DFT results

SevenNet-0 (machine-learned potential) predicts that triclinic Ca₂Al₇GaO₁₄ (P1, No. 1) has a volume of 13 Å³/atom.
PBEsol predicts that trigonal ZnHgTe₂ (P3m1, No. 156) has a volume of 31 Å³/atom.
RS-DDH gives AlAs (+1.5% strain applied along the [110] axis) a computed smallest direct gap of 2.671 eV. As measured, unstrained AlAs (F-43m) has a smallest direct gap of 3.0 eV (approximate).
PBEsol gives rhombohedral SbTlF₆ (R3̄, No. 148) a density of 3.857 g/cm³, a mean distance to the nearest neighbour of 2.016 Å, a lattice constant c of 16.24 Å and a mean distance from the Sb site to its 6 nearest neighbours of 1.909 Å.
PBEsol gives tetragonal Hf₂WPd (P4/mmm, No. 123) a bulk modulus of 175 GPa.
HSE06+D3 gives fluorite-type SrCl₂ (Fm3̄m, No. 225) (-0.8% strain applied along the [110] axis) a computed smallest direct gap of 6.825 eV, an energy relative to the unstrained cell of 0.264 meV/atom and a uniaxial stress, positive in tension of -0.247 GPa. As measured, unstrained SrCl2 (Fm-3m) has a band gap of 7.5 eV (Cl K and L2).
mBEEF predicts that cubic Er₃InO (Pm3̄m, No. 221) has a density of states within about 0.2 eV of the Fermi level of 1.467 states/eV per atom, a spin polarisation near the Fermi level of -81.04 % and a largest spin moment on one atom of 2.344 μB.
AM05 predicts that monoclinic MgBeZn₄Se₂Te₄ (Cm, No. 8) has a volume of 26 Å³/atom.
TASK gives Zn6SeTe5 (P-4m2) a hole mass (harmonic mean over directions) of 0.296 m_e.
AM05 gives orthorhombic MgScInAl (Pmmm, No. 47) a density of states within about 0.2 eV of the Fermi level of 0.332 states/eV per atom and a mean Fermi velocity of 7.089 10⁵ m/s.
r²SCAN+D3(BJ) predicts that trigonal Ca₂In₂S₅ (P3̄m1, No. 164) has a formation energy of -1.6 eV/atom.
r2SCAN gives tetragonal MgHgTe₂ (I4̄2d, No. 122) a lowest optical phonon at the zone centre (negative if imaginary) of 25.37 cm⁻¹, a mean lattice thermal conductivity at 300 K of 1.006 W/(m K), a lattice thermal conductivity across the c axis at 300 K of 1.020 W/(m K), a lattice thermal conductivity along the c axis at 300 K of 0.979 W/(m K) and a mean lattice thermal conductivity at 300 K with a single isotope of each element of 1.013 W/(m K).